First-principles data

Compound & Symmetry & System & expt. & Method & Remark & Result \\
\hline
La2Ir & Pnnm & - & - & HSE06 hybrid DFT & doubtful & density of states within about 0.4 eV of the Fermi level 0.656 states/eV per atom \\
α-WSnO4 & - & +0.5% biaxial strain parallel to (001) & unstrained WSnO4 (Pnna): highest zone-centre phonon = 778 cm⁻¹ (powder, micro-Raman spectroscopy) & PET-OMat-S (machine-learned potential) & without LO-TO splitting & highest zone-center phonon frequency 898 cm-1 \\
GaAl2BP4 & R3m & - & - & GFN1-xTB (tight binding) & - & volume 19.4 Å³/atom \\
LaPdGeC & P4/nmm & - & - & DFT (PBEsol) & without LO-TO splitting & highest zone-center phonon frequency 723 cm-1 \\
D022 tantalum trialuminide & I4/mmm & +2% biaxial strain parallel to (001) & - & HSE06 hybrid DFT & without LO-TO splitting & highest zone-center phonon frequency 336 cm-1 \\
BeZn4S4Te & R3m & - & - & HSE06 hybrid DFT & - & formation energy -0.84 eV/atom \\
HfTaNi6 & P-6m2 & - & - & DFT (PBEsol) & - & formation energy -0.45 eV/atom \\
α-V2O5 & Pmmn & +3% biaxial strain in the (100) plane, other dimensions held & unstrained V2O5 (Pmmn): band gap = 2.3 eV & r2SCANh & - & calculated band gap 3.16 eV \\